First-principles data

| Crystal | Space group | System | measured | Theory | Result |
|---|---|---|---|---|---|
| HfNb₃O₈ | Immm | under biaxial strain of +2.4% in the (010) plane | - | DFT-r2SCAN | lattice constant a 6.201 Å; lattice constant b 6.732 Å; lattice constant c 7.133 Å; density 6.527 g/cm³; mean distance to the nearest neighbour 2.043 Å; shortest distance from O to its first shell of neighbours 2.004 Å |
| TiRuBi | P6̄2m | under an applied pressure of 2 GPa | - | DFT-PBEsol | lattice constant a 6.775 Å; lattice constant c 4.107 Å; density 10.92 g/cm³; mean distance to the nearest neighbour 2.706 Å |
| MoReS₂Se₂ | - | free-standing 2D crystal | - | DFT-PBEsol | lattice constant a 3.139 Å; lattice constant b 5.547 Å; mean distance to the nearest neighbour 2.420 Å; height between the outermost atoms 3.433 Å; shortest distance from S to its first shell of neighbours 2.356 Å; longest distance from S to its first shell of neighbours 2.442 Å |
| HfPdSi₄ | Amm2 | under an applied pressure of 4 GPa | - | DFT-PBE | lattice constant a 3.612 Å; lattice constant b 3.896 Å; lattice constant c 12.90 Å; density 7.270 g/cm³; mean distance to the nearest neighbour 2.560 Å; mean distance from the Pd site to its 10 nearest neighbours 2.700 Å |
| MnFe2Ni9 | P-3m1 | -1.5% uniaxial strain along [11-20] | - | DFT-PBEsol | lattice constant a 4.945 Å; lattice constant c 6.073 Å; density 9.066 g/cm³; mean distance to the nearest neighbour 2.431 Å; shortest distance from Ni to its first shell of neighbours 2.424 Å; longest distance from Ni to its first shell of neighbours 2.486 Å |
| Co₇AuIn₄ | P6̄m2 | under an applied pressure of 8 GPa | - | DFT-PBEsol | lattice constant a 4.300 Å; lattice constant c 10.27 Å; density 10.79 g/cm³; mean distance to the nearest neighbour 2.448 Å; mean distance from the Co site to its first shell of neighbours 2.720 Å |
| W2Mo2SeS7 | Cm | +2% biaxial strain in the (100) plane | - | PBE+D3(BJ) | lattice constant a 24.85 Å; lattice constant b 3.230 Å; lattice constant c 5.591 Å; density 6.554 g/cm³; mean distance to the nearest neighbour 2.427 Å; shortest distance from W to its first shell of neighbours 2.412 Å |
| rhombohedral lanthanum aluminate | - | under biaxial strain of +1.6% in the (0001) plane | unstrained LaAlO3 (perovskite, R-3c): a = 3.791 Å (298 K, pseudo-cubic); unstrained LaAlO3 (rhombohedral perovskite, R-3c): density 6.51 g/cm³ | DFT-PBE | lattice constant a 5.497 Å; lattice constant c 13.10 Å; density 6.217 g/cm³; mean distance to the nearest neighbour 2.054 Å; shortest distance from O to its first shell of neighbours 1.942 Å; longest distance from O to its first shell of neighbours 1.942 Å |
| Co₃Cu₂ | P3̄m1 | - | - | DFT-PBEsol | lattice constant a 2.472 Å; lattice constant c 20.27 Å; density 9.411 g/cm³; mean distance to the nearest neighbour 2.434 Å; shortest distance from Co to its first shell of neighbours 2.403 Å; longest distance from Co to its first shell of neighbours 2.524 Å |
| dicopper tin trisulfide (Cu₂SnS₃) | Cc | under biaxial strain of +1.2% in the (001) plane | Cu2SnS3 (Cc): a = 6.653, b = 11.537, c = 6.665 Å (single crystal, single-crystal X-ray diffraction, on the paper's own axes); unstrained Cu2SnS3 (monoclinic, Cc): density 4.708 g/cm³ (X-ray density) | DFT-r2SCAN | lattice constant a 6.721 Å; lattice constant b 11.64 Å; lattice constant c 6.623 Å; density 4.669 g/cm³; mean distance to the nearest neighbour 2.325 Å; shortest distance from Cu to its first shell of neighbours 2.297 Å |
| Al3O4 | Imma | at 1.5 GPa | - | DFT-PBE | lattice constant a 5.552 Å; lattice constant b 6.076 Å; lattice constant c 8.104 Å; density 3.522 g/cm³; mean distance to the nearest neighbour 1.921 Å; shortest distance from Al to its first shell of neighbours 1.890 Å |
| GaAl₃O₆ | Pm | - | - | DFT-PBEsol | lattice constant a 4.682 Å; lattice constant b 3.031 Å; lattice constant c 9.771 Å; density 2.954 g/cm³; mean distance to the nearest neighbour 1.735 Å; β of the conventional cell 90.27 ° |
| RuCu3Al8 | C222 | +1% biaxial strain in the (010) plane | - | DFT (LDA) | lattice constant a 4.924 Å; lattice constant b 8.305 Å; lattice constant c 8.564 Å; density 4.813 g/cm³; mean distance to the nearest neighbour 2.509 Å; shortest distance from Ru to its first shell of neighbours 2.462 Å |
| TlPbClI2 | P4/mmm | at 1.5 GPa | - | DFT-PBEsol | lattice constant a 6.097 Å; lattice constant c 5.361 Å; density 5.839 g/cm³; mean distance to the nearest neighbour 3.104 Å; shortest distance from Pb to its first shell of neighbours 2.680 Å; longest distance from Pb to its first shell of neighbours 2.680 Å |
| Pt₄GeSi₃ | Cmc2₁ | under biaxial strain of -1% in the (001) plane | - | DFT-r2SCAN | lattice constant a 7.205 Å; lattice constant b 11.90 Å; lattice constant c 5.710 Å; density 12.72 g/cm³; mean distance to the nearest neighbour 2.429 Å; shortest distance from Pt to its first shell of neighbours 2.415 Å |
| Ca₃PbF₈ | Cmmm | under biaxial strain of -1.5% in the (001) plane | - | DFT-PBE | lattice constant a 7.853 Å; lattice constant b 11.16 Å; lattice constant c 4.037 Å; density 4.501 g/cm³; mean distance to the nearest neighbour 2.381 Å; shortest distance from Pb to its first shell of neighbours 2.519 Å |
| aluminum antimonide (AlSb) | F4̄3m | - | a = 6.136 Å (sphalerite, 298 K), density 4218 kg/m³, or 4.218 g/cm³ (298 K) | DFT-r2SCAN | lattice constant a 6.171 Å; density 4.204 g/cm³; mean distance to the nearest neighbour 2.672 Å; shortest distance from Sb to its first shell of neighbours 2.672 Å; longest distance from Sb to its first shell of neighbours 2.672 Å |
| Ba3HfZr2O9 | P4/mmm | at 3 GPa | - | DFT-PBEsol | lattice constant a 4.154 Å; lattice constant c 12.46 Å; density 7.078 g/cm³; mean distance to the nearest neighbour 2.245 Å; mean distance from the Zr site to its 6 nearest neighbours 2.080 Å |
| MgCu₂VO₄ | P6̄m2 | under biaxial strain of -0.5% in the (0001) plane | - | DFT-PBE | lattice constant a 3.291 Å; lattice constant c 9.935 Å; density 4.746 g/cm³; mean distance to the nearest neighbour 1.932 Å; shortest distance from V to its first shell of neighbours 1.874 Å; longest distance from V to its first shell of neighbours 1.900 Å |
| Sn₅Ge₃O₈ | Cm | - | - | rVV10 | lattice constant a 5.412 Å; lattice constant b 5.402 Å; lattice constant c 19.07 Å; density 5.595 g/cm³; mean distance to the nearest neighbour 2.118 Å; β of the conventional cell 90.05 ° |
| Cs₂Bi₂Ni₂O₇ | P3̄m1 | - | - | PBE+U | lattice constant a 6.002 Å; lattice constant c 9.036 Å |
| ZrTiMo2Si4 | Pmm2 | - | - | DFT-r2SCAN | lattice constant a 3.533 Å; lattice constant b 7.273 Å; lattice constant c 4.885 Å; density 5.865 g/cm³; mean distance to the nearest neighbour 2.542 Å |
| BaSrHf₂O₆ | P4/mmm | under biaxial strain of -1.5% in the (001) plane | - | DFT-PBEsol | lattice constant a 5.759 Å; lattice constant c 4.161 Å; density 8.156 g/cm³; mean distance to the nearest neighbour 2.214 Å; shortest distance from Sr to its first shell of neighbours 2.880 Å; longest distance from Sr to its first shell of neighbours 2.894 Å |
| In₃GaP₄ | Cm | - | - | DFT-PBEsol | lattice constant a 13.53 Å; lattice constant b 4.073 Å; lattice constant c 7.073 Å; density 4.655 g/cm³; mean distance to the nearest neighbour 2.450 Å; β of the conventional cell 99.91 ° |